- In3GaTeSe3 (Pm), Pm order with 39% unlike pairs: rev-vdW-DF2 unit cell dimension a 7.035 angstrom, lattice constant b 4.077 angstrom, cell parameter along the c axis 17.05 angstrom, density ρ 5.337 g/cm³, average nearest-neighbor distance 2.659 angstrom, β (conventional cell) 97.75 degrees
- C9H6FNO3Se (P-1), on the lattice of C9H6FNO3S: HSE06+D3 average electron effective mass 3.06 mₑ
- Au5NiBi intermetallic (P4/mmm): HSE06 enthalpy of formation 0.1 eV/atom
- Sc4AuAg2Cd (R-3m): SG4 electronic DOS in a window of about ±0.2 eV centered on the Fermi energy 0.877 states/eV per atom
- Ta3WS6 (R3): HSE06 electronic DOS in a window of about ±0.2 eV centered on the Fermi energy 0.442 states/eV per atom
- barium iridium lead oxide BaIrPbO6 (P312): optB88-vdW electronic DOS in a window of about ±0.2 eV centered on the Fermi energy 0.740 states/eV per atom, spin polarization P close to the Fermi level 26.45 %, largest local magnetic moment (spin contribution) 0.498 Bohr magnetons
- beta-magnesium molybdate, +4.5% uniaxial strain along [100], other dimensions held: HSE06+BSE electron–hole binding energy of the lowest direct excitonic state 2.404 eV, energy of the first bright exciton 4.232 eV, BSE refractive index at 589 nm 1.907; vs experimental value: unstrained MgMoO4 (C2/m): refractive index 1.82 (powder, at 589 nm, least principal value, grain immersion in white light)
- cesium tantalum chloride CsTaCl3 (P6_3/mmc): PBEsol (remark: doubtful: the k-mesh, or the interpolation on it, may be too coarse) electronic DOS in a window of about ±0.2 eV centered on the Fermi energy 0.058 states/eV per atom
- MgCdAgInS4 (Cm), +5.4% shear strain between [001] and [010]: MS0 median of the optical transition energies 6.199 eV
- vanadium iridium silicide V5IrSi2 (P-4m2): PET-OMat-S (machine-learned potential) bulk modulus 208 GPa
- SrBiFeZrO6 (R3): MS2 (remark: not the ground state) net magnetic moment μ 0.1 μ_B/atom
- Ni5Al3 intermetallic (P3m1): PET-OMat-S (machine-learned potential) G_H 53.47 GPa, aggregate Young's modulus Y (VRH) 143.0 GPa, elastic constant C11 208.3 GPa, elastic constant C12 112.4 GPa, elastic constant C13 96.41 GPa, elastic constant C33 297.9 GPa; vs experimental value: Ni5Al3 (Cmmm): Young's modulus 196 GPa